SiO2 in No. 33 (uniaxial strain ∥ [010]: +1.2%) was studied in GGA-PBEsol, where its atomic volume equals 15.4 Å3/atom. Experiment gives unstrained SiO2 (P3221) a volume of 12.54 Å³/atom (diffraction).

Sn3GeO8 in No. 47 was studied in SevenNet-0 (machine-learned potential), where its atomic volume equals 11.9 Å3/atom.

InGaAlSb3 in No. 156 was studied in GGA-PBEsol, where its atomic volume equals 30.7 Å3/atom.

L10 NiFe (biaxially strained by +0.75% in the (001) plane) was studied in GGA-PBEsol, where its atomic volume equals 11.0 Å3/atom. Experimentally, unstrained NiFe (P4/mmm) has a volume of 11.49 Å³/atom (diffraction).

Within GGA-PBEsol, Sn2Mo2N5F5 in Pm is found to have an atomic volume of 14.8 Å3/atom.

Within GGA-PBEsol, GeSi3 in No. 160 (biaxially strained by -1% in the (0001) plane) is found to have an atomic volume of 20.4 Å3/atom.

α-ThSi2 was studied in r²SCAN, where its atomic volume equals 20.5 Å3/atom. As measured, it has a volume of 20.35 Å³/atom (diffraction).

trigonal Se in No. 154 was studied in PBE+D3(BJ), where its atomic volume equals 24.2 Å3/atom. Measurements on it find a volume of 27.10 Å³/atom (diffraction).

Ta5W5N12 in P321 was studied in GGA-PBEsol, where its atomic volume equals 10.6 Å3/atom.

delta-MoN in P63mc (-2% uniaxial strain along [0001]) was studied in GGA-PBE, where its atomic volume equals 10.1 Å3/atom. Experimentally, unstrained MoN (P63mc) has a volume of 10.01 Å³/atom (diffraction).

PdSi in No. 198 was studied in GGA-PBEsol, where its atomic volume equals 14.0 Å3/atom. When PdSi (Pnma) is measured, the volume is 14.51 Å³/atom (diffraction).

Within MACE-MPA-0 (machine-learned potential), Ni2GeSi in P21/m (-1.6% biaxial strain in the (100) plane) is found to have an atomic volume of 12.7 Å3/atom.

Within WC, rutile RuO2 is found to have an atomic volume of 10.4 Å3/atom. Experiment gives it a volume of 10.45 Å³/atom (diffraction).

face-centered cubic Pd was studied in GGA-PBE, where its atomic volume equals 15.3 Å3/atom. Measurements on it find a volume of 14.71 Å³/atom (diffraction).

Within MACE-MPA-0 (machine-learned potential), Mg2CdZn2Te5 in No. 44 is found to have an atomic volume of 33.0 Å3/atom.

MgIr2O4 in No. 227 (biaxially strained by +3% in the (001) plane) was studied in GGA-PBE, where its atomic volume equals 12.2 Å3/atom.

Within PBEsol+D3(BJ), In5P3As2 in No. 160 is found to have an atomic volume of 26.2 Å3/atom.

PtCu3 in No. 12 (biaxially strained by -1.5% in the (100) plane) was studied in r²SCAN, where its atomic volume equals 12.4 Å3/atom.

Within vdW-DF, cotunnite-type CaF2 is found to have an atomic volume of 13.2 Å3/atom. Experimentally, CaF2 (Fm-3m) has a volume of 13.59 Å³/atom (298 K, diffraction).

HgZnSSe in No. 156 (biaxially strained by +0.8% in the (0001) plane) was studied in DFT-LDA, where its atomic volume equals 23.4 Å3/atom.

Within MACE-MPA-0 (machine-learned potential), Ca3LaTaAl3O12 in No. 38 is found to have an atomic volume of 11.4 Å3/atom.

Within GFN1-xTB (tight binding), Si2CGe in R3m (+4.5% biaxial strain in the (0001) plane) is found to have an atomic volume of 18.8 Å3/atom.

BaMnPBi in No. 139 was studied in GGA-PBEsol, where its atomic volume equals 26.2 Å3/atom.

Within PET-OMat-S+D3(BJ) (machine-learned potential), In2Ga2SSe3 in No. 156 is found to have an atomic volume of 26.2 Å3/atom.